| Compound | Symmetry | Case | Functional | Remark | Result | experiment |
|---|---|---|---|---|---|---|
| rhenium trioxide | P6_322 | at a (0001) biaxial strain of +1.5% | PBEsol | doubtful | length of lattice vector c 4.398 angstrom | unstrained ReO3 (P6322): a = 4.85, c = 4.48 Å (powder X-ray diffraction) |
| ordered Ti0.5Hf0.5Se2 | P-3m1 | - | rev-vdW-DF2 | doubtful | length of lattice vector c 12.11 angstrom | - |
| anatase-type tin dioxide | - | O-site As (As(O)), 1-in-20 replacement | PBEsol | - | length of lattice vector c 10.26 angstrom; average nearest-neighbor distance at the 3-coordinate dopant site 2.527 angstrom; relative change in volume per atom 4.495 % | - |
| Ti3Cu2Al2 | I4mm | Cu-site Pt (Pt(Cu)) (site 2 of 2), with 25% platinum | r²SCAN | doubtful: two programs disagree under PBEsol | length of lattice vector c 25.00 angstrom | - |
| InCu3O2 | R-3m | - | PBEsol | - | length of lattice vector c 9.729 angstrom | - |
| Si3CGe2 | I-4m2 | Ge-site Sb (Sb(Ge)), with 10% antimony | LDA | doubtful | length of lattice vector c 15.60 angstrom | - |
| SnWO5 | Pmma | - | rev-vdW-DF2 | doubtful | length of lattice vector c 14.42 angstrom | - |
| MoSeTe | P-6m2 | Te-site As (As(Te)), +1% equibiaxial strain parallel to (0001), As doping level 12.5% | rev-vdW-DF2 | doubtful | length of lattice vector c 13.28 angstrom | - |
| Ba6N2SbBi | P-6m2 | N-site O (O(N)), 1-in-6 replacement | PBE | doubtful | length of lattice vector c 6.670 angstrom; average nearest-neighbor distance at the 6-coordinate dopant site 2.725 angstrom; relative change in volume per atom -0.646 % | - |
| lanthanum yttrium oxide | P3m1 | Y-site Zr (Zr(Y)), with 25% zirconium | PBEsol | - | length of lattice vector c 6.011 angstrom; average nearest-neighbor distance at the 4-coordinate dopant site 2.058 angstrom; relative change in volume per atom -0.430 % | - |
| alpha-quartz silica | P3_121 | Si-site Sb (Sb(Si)), with 11.1% antimony | PBEsol | - | length of lattice vector c 5.389 angstrom; average nearest-neighbor distance at the 4-coordinate dopant site 1.971 angstrom; relative change in volume per atom 6.601 % | - |
| KLaO2 | R-3m | La-site Ba (Ba(La)), 1-in-7 replacement | PBEsol | doubtful | length of lattice vector c 18.56 angstrom | - |